formula; symmetry; theory; remark; result; experimental value
Cr2GeC MAX phase; -; r2SCAN0; -; "lattice constant a 3.026 Å; lattice constant c 12.525 Å"; a = 2.955, c = 12.107 Å (powder XRD)
Pb5S2I6; C2/m, monoclinic; B3LYP; it relaxed far from the starting structure; "lattice constant a 15.969 Å; lattice constant b 4.605 Å; lattice constant c 15.521 Å; cell angle β 100.01 degrees"; a = 14.338, b = 4.437, c = 14.552 Å (single crystal, single-crystal X-ray diffraction, on the paper's own axes)